Calculated properties

| Formula | Symmetry | Case | Theory | Result | lab value |
|---|---|---|---|---|---|
| BiTaO4 | I41/amd | - | PBE | cell parameter a 7.532 Å; cell length c 6.849 Å; mass density 7.760 g/cm^3; mean nearest-neighbour distance 1.954 Å; shortest interatomic contact 1.866 Å | BiTaO4 (phase not stated): density 9.149 g/cm³ (from XRD lattice parameters) |
| LiAlS2 | R3m | - | PBEsol | cell parameter a 3.750 Å; cell length c 19.17 Å | - |
| eta-AuSn4 | Ccce | - | PBE | cell parameter a 6.683 Å; lattice constant b 11.99 Å; cell length c 6.564 Å; mass density 8.487 g/cm^3; mean nearest-neighbour distance 2.909 Å; shortest interatomic contact 2.909 Å | a = 6.547, b = 11.757, c = 6.496 Å (X-ray diffraction, on the paper's own axes); AuSn4 (η, PtSn4 type, Aea2): density 9.2 g/cm³ |
| In | Im-3m | - | PBEsol | cell parameter a 3.723 Å; mass density 7.388 g/cm^3; mean nearest-neighbour distance 3.224 Å; shortest interatomic contact 3.224 Å | In (A6, I4/mmm): density 7.31 g/cm³ (298 K) |
| HfNBr | Pmmn | - | PBE+D3(BJ) | cell parameter a 3.561 Å; lattice constant b 4.117 Å; cell length c 8.638 Å; mass density 7.145 g/cm^3; mean nearest-neighbour distance 2.332 Å; average layer spacing d_avg 8.638 Å | a = 3.561, b = 4.117, c = 8.644 Å (diffraction, on the paper's own axes) |
| germanium dioxide | C222_1 | - | PBEsol | cell parameter a 5.034 Å; lattice constant b 9.020 Å; cell length c 8.647 Å; mass density 3.540 g/cm^3; mean nearest-neighbour distance 1.741 Å; shortest interatomic contact 1.729 Å | GeO2 (phase not stated): density 4.228 g/cm³ (given as specific gravity) |
| ordered Hf0.5Zr0.5N | P4/mmm | H substitutional on N (next to 2 Hf and 4 Zr), 1 of 16 replaced | r2SCAN | cell parameter a 3.213 Å; cell length c 4.557 Å; mean distance between the dopant and its 6 nearest neighbours 2.250 Å; relative change in volume per atom -0.082 % | - |
| TaNbWSe4S2 | Cm | - | PBE+D3(BJ) | cell parameter a 15.85 Å; lattice constant b 3.334 Å; cell length c 7.240 Å; mass density 7.765 g/cm^3; mean nearest-neighbour distance 2.490 Å; angle between the a and c axes of the conventional cell 110.5 degrees | - |
| bismuth | - | slab model of the (0001) surface, approximately 8 Å thick | PBEsol | cell parameter a 4.526 Å; mean nearest-neighbour distance 3.066 Å; distance between the outermost atomic planes 5.560 Å | - |
| LaCuSi | P63/mmc | Zn substituting for Si, 1 in 8 | PBEsol | cell parameter a 4.190 Å; cell length c 8.224 Å; mean distance between the dopant and its 3 nearest neighbours 2.522 Å; relative change in volume per atom 0.581 % | - |
| tellurium dioxide | - | slab model of the (001) surface, approximately 9 Å thick | PBEsol | cell parameter a 6.806 Å; lattice constant b 6.806 Å; mean nearest-neighbour distance 1.894 Å; distance between the outermost atomic planes 7.405 Å | - |
| CuMnSb | I-4m2 | - | PBEsol | cell parameter a 4.238 Å; cell length c 5.951 Å | - |